Simulation summary

* γ-GaSe [R3m, No. 160]: HSE06+D3(BJ) theoretical band gap 1.9 eV [experiment: band gap = 2.1 eV (Photoluminescence)]
* Ti$_{2}$NbAlC$_{2}$ [P6$_{3}$mc, No. 186]: rev-vdW-DF2 theoretical band gap 0.0 eV
* Au$_{2}$Ni$_{3}$Sn$_{2}$ [R-3m, No. 166]: HSE theoretical band gap 0.0 eV
* PdFeOTe [P4/nmm, No. 129], uniaxially strained by -1.5% along [110], zero transverse strain: r²SCAN (remark: doubtful: it relaxed to a cell whose proportions differ from the given one's by over 8%) theoretical band gap 0.0 eV
* RbNa2As [R-3m]: GGA-PBEsol theoretical band gap 0.0 eV
* HfWTi$_{2}$Si$_{4}$ [Pmm2, No. 25]: HISS theoretical band gap 0.0 eV
* HfGeO$_{4}$ [Cmmm, No. 65], +2% equibiaxial strain in (001): GW (G0W0 from r²SCAN) theoretical band gap 3.6 eV
* KRbPdO2 [C2/m]: HSE theoretical band gap 3.2 eV
* YAgSn$_{2}$S$_{4}$ [P2/m, No. 10], [001] axis strained uniaxially by +2%: HSE theoretical band gap 1.2 eV
* SnGe$_{2}$C [R3m, No. 160]: SG4 theoretical band gap 0.0 eV
* CdHg$_{3}$ZnS$_{5}$ [R3m, No. 160], pressurized to 1.5 GPa: r²SCAN theoretical band gap 0.4 eV
* Nb$_{2}$WMo [Cmm2, No. 35]: MS-PBEl theoretical band gap 0.0 eV
* CdZrF$_{6}$ [Fm-3m, No. 225]: DFT-LDA theoretical band gap 5.8 eV
* VIrRh [P6$_{3}$/mmc, No. 194]: HSE theoretical band gap 0.0 eV
* ZnTe [P4$_{2}$/mnm, No. 136]: HISS+SOC theoretical band gap 2.4 eV [experiment: ZnTe (F-43m): band gap = 2.3 eV (bulk)]
* BaSrGe$_{2}$O$_{6}$ [Fm-3m, No. 225]: HSE theoretical band gap 1.5 eV